HSE06 predicts that Mg4ZnSiAl4 in Pmmm (1 + 1 superlattice) has a calculated E_gap of 0.00 eV.

r2SCAN predicts that Rb2LaReN4 in I-4, No. 82 has a calculated E_gap of 2.21 eV.

HSE12s gives IrRh2Ga3 in P4/mmm, No. 123 a calculated E_gap of 0.00 eV.

HSE06+D3 gives a sheet of GaAlSeS (two monolayers stacked with a 180° twist, selenium above sulfur) a calculated E_gap of 2.32 eV.

HSEsol gives SrIrO3 in Cmcm, No. 63 a calculated E_gap of 0.00 eV. In the lab, SrIrO3 (Pnma) shows a band gap of 0 eV (a metal, no gap).

r²SCAN+SOC gives Ta4Nb2Mo3W3 in R-3m, No. 166 (2:2 superlattice) a calculated E_gap of 0.00 eV.

r²SCAN+rVV10 predicts that Pt2Cu3Au3 in P2/m, No. 10 (1:1 superlattice) has a calculated E_gap of 0.00 eV.

BLYP gives cubic CaSiO3 perovskite in Pm-3m, No. 221 a calculated E_gap of 3.33 eV.

r2SCAN predicts that TaNbCo in P4/mbm (1 + 1 superlattice) has a calculated E_gap of 0.00 eV.

HSE06 gives ZnIn2GeP4 in I-42m a calculated E_gap of 1.73 eV.

vdW-DF predicts that LiCu2Pd2In in P-4m2 (2 + 2 superlattice) has a calculated E_gap of 0.00 eV.

M06-SX predicts that SiGeS2Se2 in C2/m, No. 12 (1:1 superlattice) has a calculated E_gap of 2.86 eV.

TASK predicts that AgCuAl2Se2Te2 in C2, No. 5 has a calculated E_gap of 2.06 eV.

LAK gives LiYbAg2Sb2 in P-3m1, No. 164 (remark: 4f levels left out) a calculated E_gap of 0.00 eV.

HISS+SOC predicts that a sheet of Co2AsTe2 (180°-twisted bilayer, Te-on-Te stacking) has a calculated E_gap of 0.00 eV.

HISS gives ScCoC2 in Amm2, No. 38 a calculated E_gap of 0.00 eV.

HSE06 predicts that B8 AlAs has a calculated E_gap of 0.00 eV. Measurements on AlAs (F-43m) find a band gap of 2.16 eV (approximate).

LDA predicts that NbRuO4 in Cmmm, No. 65 (1:1 superlattice) has a calculated E_gap of 0.00 eV.

OFR2 predicts that La2AgPb in Fm-3m, No. 225 has a calculated E_gap of 0.00 eV.

GAM gives Sr2OTe in P4/nmm, No. 129 a calculated E_gap of 2.07 eV.

HSE06+D3 gives ZrTiSe2H2Br2 in R3m, No. 160 (2:2 superlattice) a calculated E_gap of 1.86 eV.

LDA predicts that Sc2Hf4AsP in Amm2, No. 38 (1:1 superlattice) has a calculated E_gap of 0.00 eV.

r2SCAN gives Pd3Se in Cmcm, No. 63 a calculated E_gap of 0.00 eV.

HSE06 gives Sc3CuPt in P2/m, No. 10 (1:1 superlattice) a calculated E_gap of 0.00 eV.